Computed values

Compound  Space group  Case  lab value  Method  Remark  Result
HfNbN  Pmn2_1  -  -  DFT (PBEsol)  without LO-TO splitting  top optical phonon 578 cm⁻¹
AsTe2  C2/m  -  -  BEEF-vdW  -  computed band gap 0.00 eV
Tl2SCl6  Fm-3m  -  -  LC-ωPBE  -  computed band gap 7.46 eV
Sr6SnS8  Fm-3m  -  -  DFT (r2SCAN)  -  energy of formation -2.08 eV per atom
Al2AsSb  P-4m2  -1.5% uniaxial strain along [110], other dimensions held  -  GAM  -  energy relative to the unstrained cell 1.781 meV/atom; uniaxial stress, positive in tension -1.301 GPa
Zr2MgIn  Pmmm  -  -  WC  -  computed band gap 0.00 eV
Nb4Au3  P6/mmm  -  -  DFT (r2SCAN)  -  volume 17.8 Å³ per atom
Ba2YZrO6  C2/m  -1.2% biaxial strain in the (001) plane  -  DFT (PBEsol)  -  density of states within about 0.2 eV of the Fermi level 1.037 states/eV per atom; energy relative to the unstrained cell 2.515 meV/atom; mean in-plane stress, positive in tension -2.233 GPa
BaH2  Pnma  -  volume 18.54 Å³/atom (diffraction)  DFT (LDA)  -  volume 17.1 Å³ per atom
ordered Mg0.25Hg0.25Zn0.5Se  P-4m2  -1.5% biaxial strain in the (001) plane  -  WC  -  lowest optical phonon at the zone centre (negative if imaginary) 22.55 cm⁻¹
HfMoN2  P312  -  -  r2SCAN-L  -  density of states within about 0.4 eV of the Fermi level 0.332 states/eV per atom
Ca2GaSi3  Pmm2  -  -  PET-OMAD-S (machine-learned potential)  -  volume 20.3 Å³ per atom